[PBEsol] MnCoO4 [Imma], Cr-for-Mn substitution, sublattice concentration 1/4: electronic density of states near the Fermi level (within about 0.4 eV) = 0.724 states/eV per atom, spin polarisation in the vicinity of the Fermi level = -9.98 %, net spin magnetization integrated over the cell = 12.27 μB, largest local magnetic moment (spin contribution) = 2.480 μB
[r2SCAN] NaAg2Cl3 [I4/mmm], (100) face, 7.8 Å thick film: specific surface energy = 0.37 J/m2
[PBEsol] PdAu4Ag4 [I4/mmm]: electronic density of states near the Fermi level (within about 0.4 eV) = 0.262 states/eV per atom
[PET-OMat-S (machine-learned potential)] Sc5SiTe4 [I4/m]: shear modulus (VRH average) = 30.34 GPa, Hill Young's modulus EH = 77.72 GPa, c11 = 108.0 GPa, c12 = 33.22 GPa, c13 = 25.24 GPa, c33 = 153.0 GPa
[HSEsol] CdS [Cm]: calculated bandgap energy = 2.05 eV [observed: CdS (wurtzite, zincblende): band gap = 2.42 eV (300 K, direct)]
[LDA] PdNi3 [C2/m]: net spin moment = 0.57 μB per atom [observed: Ni0.75Pd0.25 (alloy, Fm-3m): saturation moment per atom = 0.59 μB]
[r2SCAN] cubic potassium hexafluorogermanate, (110) face, 11.6 Å thick film: ionization potential = 9.07 eV
[r2SCAN] CoCl3 (cobalt(III) chloride) [P-31m], two-dimensional structure, number of layers: 3: conduction band minimum below the vacuum level = 5.44 eV